Computed values

cinnabar-type mercuric telluride (ε_biax = +2% in the (11-20) plane) was studied in GLLB-SC, where its theoretical lowest direct band-gap energy E_dir equals 1.751 eV. When unstrained HgTe (zincblende, F-43m) is measured, the band gap is 0.0 eV (298 K, zero-gap, direct).

Within DD-r2SCANH, Ag1 F6 Rb2 Rh1 (Fm-3m, no. 225) (at the lattice parameters of Cs2AgRhF6) is found to have a theoretical lowest direct band-gap energy E_dir of 6.116 eV.

Within HISS, B1 Ga2 In1 N4 (Pm, no. 6) is found to have a theoretical lowest direct band-gap energy E_dir of 3.138 eV.

BaSe3 (P-421m) was studied in TASK, where its theoretical lowest direct band-gap energy E_dir equals 1.713 eV. Experimentally, it has a smallest direct gap of 1.7 eV (powder, optical absorption edge).

Within LDA, ordered Ba0.5Ca0.5BiO2I (Amm2, no. 38) (ε_biax = +3% in the (001) plane) is found to have a theoretical lowest direct band-gap energy E_dir of 2.855 eV.

HfMnCoGe (F-43m) was studied in r²SCAN, where its theoretical lowest direct band-gap energy E_dir equals 0.491 eV.

Within HSE, Ge1 Hg1 Rb2 Se4 (I-42m, no. 121) is found to have a theoretical lowest direct band-gap energy E_dir of 2.672 eV.

Within r2SCAN+rVV10, CaCd2ZnO4 (Imma) is found to have a theoretical lowest direct band-gap energy E_dir of 1.111 eV.